Simulation summary

1. Ca2Zn4AlSn3 (space group C222, orthorhombic): SG4 heat of formation -0.3 eV atom⁻¹
2. Ti2P2O9 (space group P21/c, monoclinic), uniaxial [010] strain of +0.8%: MACE-MPA-0 (machine-learned potential) cell volume per atom 16 Å3/atom; vs lab value: unstrained Ti2P2O9 (P-1): volume 14.88 Å³/atom (diffraction)
3. Cr4N (space group Pm-3m): DFT-r2SCAN (remark: doubtful: a missing or small moment may come from starting with too little spin, or none) heat of formation 0.2 eV atom⁻¹
4. MnFeCo2Ni (space group Fmm2, orthorhombic), (001) biaxial strain, ε = +2.4%: DFT-PBEsol magnetic moment per atom 1.5 μB/atom
5. Pt2GeSn (space group Fdd2): DFT (LDA) (remark: doubtful: it includes the strain energy of another functional's geometry) configurational energy (Pmmn ordering taken as zero) 9.908 meV/atom
6. Zn2In2GaGe (space group P1, triclinic), (001) biaxial strain, ε = +0.8%: HISS+SOC calculated band gap E_g 0.0 eV
7. KInI3 (space group R3, rhombohedral): DFT-PBEsol m_h* (harmonic average over directions) 0.695 m₀, Hill shear modulus 4.87 GPa, polycrystalline Young's modulus (Hill) 13.13 GPa, C11 22.41 GPa, C12 12.83 GPa
8. Ru6Al5Sn (space group Cmmm, orthorhombic): AM05 (remark: doubtful: it includes the strain energy of another functional's geometry) heat of formation -0.5 eV atom⁻¹